In the lab, bulk LaNi2Ge2 (I4/mmm) shows a band gap of 0 eV (a metal, no gap). r2SCAN+rVV10 gives the (100) surface of LaNi2Ge2 (I4/mmm) (8.3 Å film) a calculated band-gap energy of 0.0 eV.
revTPSS gives rock-salt LaN (Fm-3m) a calculated band-gap energy of 0.0 eV.
PBE0@PBE predicts that AlIn3O6 (R3) has a calculated band-gap energy of 4.0 eV.
rVV10 gives Ge4S2TeSe (Pm) a calculated band-gap energy of 0.7 eV.
DFT (PBE) gives the (100) surface of AgCoGaO3 (Pmn21) (8.0 Å film) a calculated band-gap energy of 0.0 eV.
DFT (r2SCAN) predicts that CdZnMgO3 (Cm) has a calculated band-gap energy of 1.3 eV.
HSE06@PBE predicts that PtCs2C2 (P-3m1) has a calculated band-gap energy of 2.2 eV.
HSE03 gives RuNiGeSi (Pm) (remark: doubtful: the step to a band edge, which was taken from another method's bands, may not hold here) a calculated band-gap energy of 0.0 eV.
WC predicts that a (110) film of BP (about 10 Å thick, with N for the outermost P) has a calculated band-gap energy of 0.7 eV.
DFT (PBEsol) predicts that SnPbSeTe (R3m) (remark: doubtful: the gap is so narrow that the bands may be crossed or inverted) has a calculated band-gap energy of 0.1 eV.
In experiments on LiTaO3 (R3c), the band gap is 4.7 eV. PBE0@PBE predicts that ferroelectric LiTaO3 (R3c) has a calculated band-gap energy of 6.3 eV.
DFT (PBEsol) predicts that the GeSi2N4(010) surface (P2_1/m) (4.4 Å thick film) has a calculated band-gap energy of 0.7 eV.
PBE0 gives Na2K2OI2 (I4/mmm) a calculated band-gap energy of 3.4 eV.
In experiments on bulk In2O3 (corundum type, R-3c), the band gap is 3.0 eV (approximate). HSE06@PBE gives the corundum-type In2O3(0001) surface (12.1 Å thick film) a calculated band-gap energy of 2.7 eV.
DFT (LDA) gives a sheet of GeC (P63/mmc) (4 layers) a calculated band-gap energy of 0.7 eV.
DFT (PBE) gives the D019 Co3Nb(0001) surface (4.1 Å thick film) a calculated band-gap energy of 0.0 eV.
DFT (PBE) gives Pb4TeSSe2 (I4/mmm) a calculated band-gap energy of 0.2 eV.
In the lab, bulk BeAu (P213) shows a band gap of 0 eV (a metal, no gap). PBE+SOC gives the B20 BeAu(001) surface (7.0 Å thick film) a calculated band-gap energy of 0.0 eV.
BLYP predicts that Cd3Nb (Pm-3m) has a calculated band-gap energy of 0.0 eV.
PW91 gives the AlGa2P2Sb(11-20) surface (P3m1) (6.1 Å thick film) a calculated band-gap energy of 0.3 eV.
MS2 predicts that a 2D sheet of Sn2ZrHfS8 (Pm) (number of layers: 2) has a calculated band-gap energy of 1.6 eV.
DFT (LDA) predicts that a 2D sheet of ScGeSbTe4 (R3m) (1L nanosheet) (remark: doubtful: the k-points may have missed a band edge, or a crossing of bands) has a calculated band-gap energy of 0.4 eV.
HSEsol gives the (100) surface of TiSiO4 (Cmmm) (12.6 Å film) a calculated band-gap energy of 2.9 eV.
In the lab, TiSrO3 (I4/mcm) shows a band gap of 3.25 eV (perovskite, single crystal, 8 K, time-gated photoluminescence). GW (G0W0@PBE) gives tetragonal TiSrO3 (I4/mcm) a calculated band-gap energy of 3.4 eV.